Compound & Space group & Case & Functional & Remark & Result & measured \\
\hline
Y3Ag2Al & P-3m1 & - & r2SCAN & - & volume 23.9 Å³/atom & - \\
ordered Ge0.5Si0.5C & P-6m2, #187 & at 4.5 GPa & r2SCAN+rVV10 & - & volume 13.5 Å³/atom & - \\
TaZn7 & Fm-3m & - & r2SCAN & - & density 8.966 g/cm³; mean distance to the nearest neighbour 2.755 Å; lattice constant a 7.792 Å; mean distance from the Ta site to its 12 nearest neighbours 2.755 Å & - \\
Hf2Ge2SeS & P4mm, #99 & - & r2SCAN & - & lattice constant a 3.662 Å; lattice constant c 8.105 Å; density 9.367 g/cm³; mean distance to the nearest neighbour 2.695 Å & - \\
K2CdGeO4 & I-4 & - & r2SCAN & - & theoretical band gap 2.98 eV & - \\
Ba2CuO2I & R-3m, #166 & - & PBEsol+U & - & volume 26.7 Å³/atom & Ba2CuO2I (P21/m): volume = 28.10 Å³/atom (diffraction) \\
TiPd7 & I4/mmm, #139 & +2.4% biaxial strain in the (100) plane & EAM (force field) & - & lowest optical phonon at the zone centre (negative if imaginary) 68.40 cm⁻¹ & - \\
N2S3O & Cc, #9 & at 2 GPa & rVV10 & - & volume 16.5 Å³/atom & - \\
γ-P3N5 & - & -1% uniaxial strain along [100] & r2SCAN & - & energy relative to the unstrained cell 2.722 meV/atom; uniaxial stress, positive in tension -9.242 GPa & - \\
MgMn2O3 & Immm, #71 & - & vdW-DF-cx & not the ground state; doubtful: it includes the strain energy of another functional's geometry & formation energy -1.81 eV/atom & - \\
Ga3AlBP5 & R3m, #160 & -1.5% uniaxial strain along [11-20] & r2SCANh & - & theoretical band gap 1.54 eV & - \\
Hg2GeSiAs4 & I-42m, #121 & on the lattice of Cd2GeSiAs4 & PBEsol & - & theoretical band gap 0.00 eV & - \\